formula, space group, case, experimental value, method, remark, average volume per atom [A^3/atom]
Zr3NbCN3, Pmm2, -, -, PET-OMat-S (machine-learned potential), -, 12.0
Sn2Ti3S5Se5, P3m1, under 6 GPa pressure, -, r2SCAN+D3(BJ), -, 19.7
AlB4N5, I-4m2, ε_biax = -1.5% in the (001) plane, -, TPSS, -, 6.6
Zr2Si, P-62m, -, Zr2Si (I4/mcm): volume = 19.29 Å³/atom (diffraction), DFT (PBEsol), -, 19.3
Ag8B3C, Pm-3m, -, -, mBEEF, -, 14.5
K2SrO2, C2/m, -, -, r2SCAN+D3(BJ), doubtful: it relaxed to a cell whose proportions differ from the given one's by over 8%, 20.4
Cl, P21/c, -, Cl (Cmce): volume = 29.05 Å³/atom (diffraction), optB88-vdW, -, 26.0
RbClF6, R-3m, -, -, optB88-vdW, -, 15.3
GaAuTe2, I-42d, -, -, PET-MAD-S 1.6 (machine-learned potential), -, 30.0
Al3Ni5, Cmmm, ε_biax = -1% in the (100) plane, -, r2SCAN+rVV10, -, 11.2
YOBr, R-3m, -, -, optPBE-vdW, -, 21.6
ScZr5C3, Cm, -, -, DFT (r2SCAN), -, 17.4
LaCuAl, Imm2, -, -, PET-OMat-S (machine-learned potential), -, 21.8
In2Ga3Al2As7, R3m, -, -, GFN1-xTB (tight binding), -, 23.8
B2PSb, R3m, -, -, DFT (r2SCAN), -, 14.8
In2AlGaB2Sb6, P1, -, -, PET-OMat-S (machine-learned potential), -, 27.5
ZnCd3S2Se2, P3m1, -, -, Stillinger-Weber (force field), -, 25.0
CsNaLiSb, R3m, -, -, DFT (PBEsol), -, 37.0
PbHf2, I4/mcm, -, -, DFT (PBEsol), -, 22.5
γ-InSe, R3m, -, -, vdW-DF-C09, -, 29.1
AuNiRh4, P4/mmm, -, -, hybrid DFT (HSE06), -, 13.7
K4SeS3, P3m1, -, -, PET-OMAD-S (machine-learned potential), -, 30.0
SrGaBS4, P4/nbm, -, -, r2SCAN0, -, 22.5
A15 SnTa3, -, ε_biax = -3.6% in the (001) plane, unstrained SnTa3 (Pm-3n): volume = 18.36 Å³/atom (diffraction), hybrid DFT (HSE06), -, 17.7